Calculated properties

Crystal & Space group & Case & Functional & Remark & Result & lab value \\
\hline
PbSn2S3 & P-1 & neutral S vacancy (site 1 of 3), 36-atom cell & DD-r²SCANH & - & computed max. energy gap near E$_{F}$ 1.553 eV; computed electronic gap between occupied and empty levels 1.553 eV & - \\
BiCrF$_{6}$ & R-3 & $\mathrm{Cr_{i}}^{0}$ defect, 32 atoms per supercell & AM05 & - & computed max. energy gap near E$_{F}$ 0.579 eV; computed electronic gap between occupied and empty levels 0.000 eV & - \\
CuAlSe$_{2}$ & P4$_{2}$/m & $\mathrm{Vac_{Se}}^{0}$ defect, 32 atoms per supercell & DD-RSH-CAM & - & computed max. energy gap near E$_{F}$ 4.113 eV; computed electronic gap between occupied and empty levels 4.113 eV & undoped CuAlSe2 (chalcopyrite, I-42d): band gap = 2.7 eV (298 K) \\
Cs$_{2}$NaYCl$_{6}$ & Fm-3m & - & DFT-r2SCAN & - & computed max. energy gap near E$_{F}$ 5.628 eV; computed electronic gap between occupied and empty levels 5.628 eV & - \\
Cd2Hg8S5Se5 & P1 & - & PBE0 & - & computed max. energy gap near E$_{F}$ 0.950 eV; computed electronic gap between occupied and empty levels 0.950 eV & - \\
Mg$_{2}$C & Fm-3m & $\mathrm{Nb_{Mg}}$ defect, 1 out of 32 & DFT-r2SCAN & doubtful: the moment doesn't fit the electron count, so bands are partly filled on this k-mesh & computed max. energy gap near E$_{F}$ 0.958 eV; computed electronic gap between occupied and empty levels 0.000 eV & - \\
RaHN & I4mm & - & DFT-HSE06 & - & computed max. energy gap near E$_{F}$ 1.892 eV; computed electronic gap between occupied and empty levels 1.892 eV & - \\
monoclinic WO$_{3}$ & P2$_{1}$/c & $\mathrm{Mg_{W}}$ defect (site 1 of 2), 1 out of 8 & DD-r²SCANH & doubtful & computed max. energy gap near E$_{F}$ 0.715 eV & WO3 (P21/c): band gap = 2.6 eV (n-type) \\
HgZn2S2Se & R3m & As substituting for S (next to 4 Zn), 1 in 8 & DFT-PBEsol & doubtful & computed max. energy gap near E$_{F}$ 0.219 eV & - \\
B$_{4}$PAsSb$_{2}$ & Pmm2 & $\mathrm{Si_{As}}$ defect, 1 out of 8 & rev-vdW-DF2 & - & computed max. energy gap near E$_{F}$ 0.362 eV; computed electronic gap between occupied and empty levels 0.000 eV & - \\
KNa$_{2}$Cu$_{3}$P$_{2}$ & R-3m & - & DFT-PBEsol & - & computed max. energy gap near E$_{F}$ 0.514 eV; computed electronic gap between occupied and empty levels 0.514 eV & - \\
3R-CuInO$_{2}$ & - & $\mathrm{Na_{In}}$ defect, 1 out of 7 & DFT-r2SCAN & - & computed max. energy gap near E$_{F}$ 1.433 eV; computed electronic gap between occupied and empty levels 0.000 eV & - \\
PbSi2C3 & P3m1 & B substituting for C (site 4 of 6), 5.56% B & DFT-HSE06 & - & computed max. energy gap near E$_{F}$ 1.257 eV; computed electronic gap between occupied and empty levels 0.000 eV & - \\
MgZrTiO$_{5}$ & Cm & - & HSE12 & - & computed max. energy gap near E$_{F}$ 5.245 eV; computed electronic gap between occupied and empty levels 5.245 eV & - \\
NaBS2 & R-3c & Se substituting for S (2-fold site), 1 in 24 & PBEsol+D3(BJ) & - & computed max. energy gap near E$_{F}$ 2.469 eV; computed electronic gap between occupied and empty levels 2.469 eV & - \\
KNa2VO4 & I-42m & Ba substituting for Na, 1 in 8 & DFT-HSE06 & - & computed max. energy gap near E$_{F}$ 4.673 eV; computed electronic gap between occupied and empty levels 0.000 eV; total magnetization of the cell 1 μB; max. atomic spin moment m$_{s}$ 0.260 μB & - \\
KAgF$_{6}$ & R-3m & $\mathrm{Au_{Ag}}$ defect, 1 out of 4 & DFT-PBEsol & - & computed max. energy gap near E$_{F}$ 1.171 eV; computed electronic gap between occupied and empty levels 1.171 eV & - \\
CdHg$_{6}$ZnS$_{8}$ & P-42m & $\mathrm{Vac_{Hg}}^{0}$ defect (site 1 of 3), 32 atoms per supercell & DFT-HSE06 & - & computed max. energy gap near E$_{F}$ 1.102 eV; computed electronic gap between occupied and empty levels 0.000 eV & - \\
PoSbI & C2/m & $\mathrm{Se_{I}}$ defect, 1 out of 12 & HSE06+D3(BJ) & - & computed max. energy gap near E$_{F}$ 0.598 eV; computed electronic gap between occupied and empty levels 0.000 eV & - \\
Cd$_{2}$Zn$_{4}$S$_{5}$Se & Pm & $\mathrm{In_{Cd}}$ defect (next to 4 S), 1 out of 4 & DFT-PBEsol & - & computed max. energy gap near E$_{F}$ 1.085 eV; computed electronic gap between occupied and empty levels 0.000 eV & - \\
LaNi$_{2}$O$_{4}$ & C2/c & - & DFT-HSE06 & doubtful: the cell isn't fully relaxed & computed max. energy gap near E$_{F}$ 0.275 eV; computed electronic gap between occupied and empty levels 0.000 eV; max. atomic spin moment m$_{s}$ 0.623 μB & - \\
US2O9 & P-1 & point defect N_O (site 1 of 9), site fraction 1/18 & r²SCAN0 & doubtful & computed max. energy gap near E$_{F}$ 3.978 eV & - \\
wurtz-stannite AgCd$_{2}$GaS$_{4}$ & - & - & N12 & - & computed max. energy gap near E$_{F}$ 1.370 eV; computed electronic gap between occupied and empty levels 1.370 eV & band gap = 2.28 eV (single crystal, 297 K, optical absorption edge) \\
wurtzite CdTe & - & - & WC & - & computed max. energy gap near E$_{F}$ 0.581 eV; computed electronic gap between occupied and empty levels 0.581 eV & CdTe (wurtzite, P63mc): band gap = 1.53 eV (nanostructure, micro-photoluminescence) \\
InGa$_{3}$Al$_{4}$P$_{8}$ & P1 & $\mathrm{Zn_{Ga}}$ defect (site 2 of 3), 1 out of 6 & DFT-HSE06 & - & computed max. energy gap near E$_{F}$ 2.010 eV; computed electronic gap between occupied and empty levels 0.000 eV & - \\
SnGe$_{2}$Si$_{2}$ & P-1 & - & DFT-HSE06 & - & computed max. energy gap near E$_{F}$ 0.769 eV; computed electronic gap between occupied and empty levels 0.769 eV & - \\
Cs$_{4}$RuO$_{4}$ & I4/m & $\mathrm{S_{O}}$ defect, 1 out of 16 & DFT-HSE06 & not the ground state & computed max. energy gap near E$_{F}$ 1.940 eV; computed electronic gap between occupied and empty levels 1.940 eV; total magnetization of the cell 8 μB; max. atomic spin moment m$_{s}$ 1.190 μB & - \\
Ga$_{3}$N$_{2}$P & R3 & $\mathrm{In_{Ga}}$ defect (next to 3 N and 1 P), 1 out of 24 & DFT-HSE06 & - & computed max. energy gap near E$_{F}$ 1.104 eV; computed electronic gap between occupied and empty levels 1.104 eV & - \\
Sn2PtS3Se3 & P3m1 & - & DD-RSH-CAM & - & computed max. energy gap near E$_{F}$ 0.898 eV; computed electronic gap between occupied and empty levels 0.898 eV & - \\
MgZn$_{3}$S$_{2}$Se$_{2}$ & P3m1 & $\mathrm{Ag_{Zn}}$ defect (site 4 of 6), 1 out of 18 & DFT-HSE06 & - & computed max. energy gap near E$_{F}$ 2.200 eV; computed electronic gap between occupied and empty levels 0.000 eV & - \\
In$_{5}$GaAl$_{3}$As$_{9}$ & P1 & distant pair & DFT-HSE06 & - & computed max. energy gap near E$_{F}$ 1.132 eV; computed electronic gap between occupied and empty levels 1.132 eV; E$_{int}$ of the pair (< 0 for attraction) -0.022 eV & - \\
MgLa2GeO6 & R-3 & Cu substituting for Ge, 1 in 4 & HSE03 & - & computed max. energy gap near E$_{F}$ 3.490 eV; computed electronic gap between occupied and empty levels 0.610 eV; total magnetization of the cell 1 μB; max. atomic spin moment m$_{s}$ 0.531 μB & - \\